DFT results

[a device simulation on DFT inputs] Ca2CeO4 (space group Pbam), wavelength: 266, thickness: 1200, diameter: 40, bias: 3, gap: HSE06, bands: semilocal, electron mobility: 0.98 (remark: with an input set by hand): electron mobility in the photodiode = 1.0 cm²/(V s)
[r2SCAN+D4] rhombohedral Bi2Se3 (space group R-3m): ΔEf = -0.44 eV per atom; vs observed: formation enthalpy -33.9 kcal/mol (298 K, vapour pressure)
[r2SCAN+rVV10] Li2ZnSiS4 (space group I-4): mass density = 2.56 g/cm³, decomposition energy (negative if stable) = -24 meV/atom, atomization energy per atom = 3.93 eV per atom
[HSE06] barium squarate (BaC4O4) (space group I4/mcm): theoretical minimum direct band gap = 4.26 eV, theoretical energy gap including spin-orbit interaction = 4.15 eV
[r2SCAN0] Cd3BeTe4 (space group I-42m): theoretical band-gap energy = 2.96 eV
[HSE06+D3] β-SeO2 (space group Pmc21): theoretical minimum direct band gap = 5.64 eV, theoretical energy gap including spin-orbit interaction = 5.28 eV, mass density = 4.37 g/cm³, decomposition energy (negative if stable) = 7 meV/atom; vs observed: SeO2 (selenolite, tetragonal, P42/mbc): density 4.161 g/cm³ (299 K, X-ray diffraction)
[HSE06] CdIn4As4Se (space group R3m): theoretical minimum direct band gap = 0.37 eV, theoretical energy gap including spin-orbit interaction = 0.24 eV
[r2SCAN] Y6Se2S (space group P21/c), (1 0 -4)-oriented surface: workfunction = 3.13 eV
[HSE06+D3] Ag2ICl2 (space group Immm): ΔEf = -0.37 eV per atom
[r2SCAN] YZn12 (space group I4/mmm): average volume per atom = 15.1 A^3/atom; vs observed: volume 15.73 Å³/atom (diffraction)
[Boltzmann equation in r2SCAN] Cu2B2Se3S (space group C2): ratio of coherence conductivity κc to total lattice thermal conductivity κL at 300 K (BTE with the r2SCAN functional) = 2.00 %, lattice thermal conductivity anisotropy ratio κ_max/κ_min at 300 K (BTE, r2SCAN) = 1.12, smallest eigenvalue of the κL tensor at 300 K (r2SCAN-BTE) = 6.75 W/(m·K), mean relative phonon linewidth at 300 K (BTE, r2SCAN) = 1.70 %, directionally averaged lattice contribution to the thermal conductivity at 300 K (DFT, r2SCAN) = 7.03 W/(m·K)
[r2SCAN] Th(TeO3)2 (space group P21/c): a-axis lattice thermal conductivity at 300 K (r2SCAN, phonon BTE) = 1.71 W/(m·K), lattice thermal conductivity along the b axis at 300 K (BTE, r2SCAN) = 1.61 W/(m·K), c-axis lattice thermal conductivity at 300 K from the Boltzmann transport equation with r2SCAN = 1.36 W/(m·K), MFP below which phonons contribute 50% of κ_lat at 300 K (r²SCAN, BTE) = 25.3 nm, average LTC at 300 K excluding isotope scattering, from r2SCAN Boltzmann transport calculations = 1.53 W/(m·K), 4-phonon to total scattering rate ratio for heat-carrying modes (phonon BTE, r2SCAN, 300 K) = 15.2 %